DFT results

Formula, Symmetry, System, Functional, Result, experimental value
awaruite (FeNi₃), -, -, PBE, lattice parameter a 3.543 Å; theoretical density 8.657 g/cm^3; nearest-neighbor distance averaged over all atoms 2.506 Å; min. internuclear distance 2.506 Å, a = 3.545 Å (AuCu3 I type (L1_2))
orthorhombic CaCdSSe, Pmm2, "gallium-for-cadmium substitution, doped with 25% gallium", PBE, lattice parameter a 4.415 Å; cell parameter along the b axis 4.463 Å; lattice constant c 6.139 Å; average distance from the dopant site to its 4 nearest neighbors 2.528 Å; relative change in volume per atom -0.889 %, -
Si, Cmcm, under +1% of biaxial strain in the (11-20) plane, PBEsol, lattice parameter a 3.810 Å; cell parameter along the b axis 6.714 Å; lattice constant c 12.73 Å, -
chalcostibite CuS₂Sb, -, -, PBE, lattice parameter a 6.134 Å; cell parameter along the b axis 3.835 Å; lattice constant c 14.49 Å, "a = 6.018, b = 3.796, c = 14.495 Å (diffraction, on the paper's own axes)"
monoclinic S₅Sn₂Te₃Ti₂, Pm, "chlorine-for-sulfur substitution (site 4 of 5), doped with 20% chlorine", PBE+D3(BJ), lattice parameter a 6.618 Å; cell parameter along the b axis 3.652 Å; lattice constant c 12.24 Å; average distance from the dopant site to its 3 nearest neighbors 2.767 Å; relative change in volume per atom 3.812 %, -
ScSi2TaO8, I-4m2, -, r2SCAN, lattice parameter a 6.493 Å; lattice constant c 5.920 Å, -
trigonal La₅O₉Y, P3m1, "zirconium-for-lanthanum substitution (site 1 of 5), doped with 6.67% zirconium", PBE, lattice parameter a 3.873 Å; lattice constant c 18.31 Å; average distance from the dopant site to its 7 nearest neighbors 2.257 Å; relative change in volume per atom -1.744 %, -
cubic Fe₃Si, Fm3̄m, "gallium-for-silicon substitution, sublattice concentration 1/8", LDA, lattice parameter a 5.481 Å; average distance from the dopant site to its 8 nearest neighbors 2.420 Å; relative change in volume per atom 0.588 %, -
wurtzite GaP, P63mc, -, LDA, lattice parameter a 3.801 Å; lattice constant c 6.271 Å; theoretical density 4.262 g/cm^3; nearest-neighbor distance averaged over all atoms 2.333 Å; min. internuclear distance 2.333 Å, "GaP (F-43m): density 4.13 g/cm³ (theoretical density); GaP (P63mc): a = 3.842, c = 6.335 Å (nanostructure, synchrotron X-ray diffraction)"
SnSTe, P3m1, -, r2SCAN+D3(BJ), lattice parameter a 3.881 Å; lattice constant c 25.34 Å, -
orthorhombic Ge₂HfSi₂Ti, F222, "zirconium-for-titanium substitution, sublattice concentration 1/6", r2SCAN, lattice parameter a 5.032 Å; cell parameter along the b axis 8.642 Å; lattice constant c 8.879 Å; average distance from the dopant site to its 10 nearest neighbors 2.847 Å; relative change in volume per atom 1.244 %, -
cubic Al₄RhRu₃, Im3̄m, "nickel-for-rhodium substitution, sublattice concentration 1/4", r2SCAN, lattice parameter a 5.948 Å; average distance from the dopant site to its 8 nearest neighbors 2.570 Å; relative change in volume per atom -0.605 %, -
monoclinic HfO₂, P2₁/c, -, PBE, lattice parameter a 5.161 Å; cell parameter along the b axis 5.212 Å; lattice constant c 5.352 Å; β (conventional cell) 99.66 degrees, "a = 5.117, b = 5.175, c = 5.291 Å (on the paper's own axes)"
trigonal MoS₂Se₂W, P3m1, -, PBE+D3(BJ), lattice parameter a 3.213 Å; lattice constant c 24.88 Å, -
rhombohedral Al₂GaInO₆, R3, "tin-for-indium substitution, sublattice concentration 1/4", PBEsol, lattice parameter a 5.053 Å; lattice constant c 13.44 Å; average distance from the dopant site to its 6 nearest neighbors 2.201 Å; relative change in volume per atom 0.846 %, -
orthorhombic AsGaIn₂P₂, Imm2, -, PBEsol, lattice parameter a 4.089 Å; cell parameter along the b axis 4.107 Å; lattice constant c 17.46 Å; theoretical density 4.940 g/cm^3; nearest-neighbor distance averaged over all atoms 2.481 Å; min. internuclear distance 2.409 Å, -
WMoSe2Te2, P-6m2, "Sb substituting for Se, 1 in 8", rev-vdW-DF2, lattice parameter a 3.446 Å; lattice constant c 13.31 Å; average distance from the dopant site to its 3 nearest neighbors 2.744 Å; relative change in volume per atom -0.060 %, -
orthorhombic Si₄TaTi, Amm2, "germanium-for-silicon substitution (site 3 of 4), doped with 12.5% germanium", r2SCAN, lattice parameter a 3.588 Å; cell parameter along the b axis 3.552 Å; lattice constant c 13.83 Å; average distance from the dopant site to its 8 nearest neighbors 2.613 Å; relative change in volume per atom 1.651 %, -
Sn3S5Se, P3m1, "As substituting for S (site 2 of 5), 1 in 20", PBE+D3(BJ), lattice parameter a 3.703 Å; lattice constant c 17.52 Å; average distance from the dopant site to its 3 nearest neighbors 2.730 Å; relative change in volume per atom -0.170 %, -
rhombohedral In₂SeTe, R3m, -, r2SCAN+D3(BJ), lattice parameter a 4.171 Å; lattice constant c 26.10 Å, -
rhombohedral AlGaO₃, R3c, "germanium-for-aluminum substitution, doped with 25% germanium", PBEsol, lattice parameter a 4.957 Å; lattice constant c 13.41 Å; average distance from the dopant site to its 6 nearest neighbors 2.069 Å; relative change in volume per atom 4.394 %, -
orthorhombic GeO₄Si, C222₁, -, PBEsol, lattice parameter a 7.042 Å; cell parameter along the b axis 7.046 Å; lattice constant c 6.996 Å; theoretical density 3.151 g/cm^3; nearest-neighbor distance averaged over all atoms 1.660 Å; min. internuclear distance 1.640 Å, -
In2GaAlO6, P-6m2, "Hg substituting for Al, 1 in 4", PBE, lattice parameter a 3.376 Å; lattice constant c 12.18 Å; average distance from the dopant site to its 5 nearest neighbors 2.176 Å; relative change in volume per atom 3.377 %, -
trigonal PtSSe, P3̄m1, "vanadium-for-platinum substitution, sublattice concentration 1/8", PBE+D3(BJ), lattice parameter a 3.650 Å; lattice constant c 9.681 Å; average distance from the dopant site to its 6 nearest neighbors 2.461 Å; relative change in volume per atom 0.460 %, -
InSb₂ScTe₆, -, free-standing 2D crystal, PBEsol, lattice parameter a 4.187 Å; cell parameter along the b axis 7.333 Å; out-of-plane distance between the outermost atoms 7.246 Å, -
monoclinic Mn₂O₇V₂, C2/m, "nitrogen-for-oxygen substitution (4-fold site), sublattice concentration 1/21", PBEsol, lattice parameter a 6.218 Å; cell parameter along the b axis 8.568 Å; lattice constant c 4.998 Å; mean dopant–nearest-neighbour distance 1.817 Å; relative change in volume per atom -1.350 %, -
In2GaTe2Se, P3m1, -, r2SCAN, lattice parameter a 4.253 Å; lattice constant c 10.40 Å, -
rhombohedral GeSb₂Te₄, R3̄m, -, PBEsol, lattice parameter a 4.244 Å; lattice constant c 38.76 Å; theoretical density 6.811 g/cm^3; nearest-neighbor distance averaged over all atoms 2.980 Å; min. internuclear distance 2.931 Å, "a = 4.25, c = 41 Å (trigonal), density 6.467 g/cm³ (stable, layered, calculated from lattice parameters)"
HfPdSi, -, "(001) film, about 11 Å thick", PBEsol, lattice parameter a 3.864 Å; cell parameter along the b axis 6.540 Å; nearest-neighbor distance averaged over all atoms 2.548 Å; out-of-plane distance between the outermost atoms 9.841 Å, -
tetragonal GeIrNi, P4/nmm, -, PBEsol, lattice parameter a 3.585 Å; lattice constant c 6.093 Å; theoretical density 13.72 g/cm^3; nearest-neighbor distance averaged over all atoms 2.391 Å; min. internuclear distance 2.382 Å, -
α-Ga, -, -, PBE, lattice parameter a 4.626 Å; cell parameter along the b axis 7.759 Å; lattice constant c 4.576 Å; theoretical density 5.639 g/cm^3; nearest-neighbor distance averaged over all atoms 2.541 Å; min. internuclear distance 2.541 Å, "a = 4.52 Å (A11, 293 K, on the paper's own axes), density 5.904 g/cm³ (near STP)"
orthorhombic Mg₃O₅Zn₂, Immm, -, PBEsol, lattice parameter a 3.002 Å; cell parameter along the b axis 4.234 Å; lattice constant c 14.96 Å; theoretical density 4.956 g/cm^3; nearest-neighbor distance averaged over all atoms 2.103 Å; min. internuclear distance 2.095 Å, -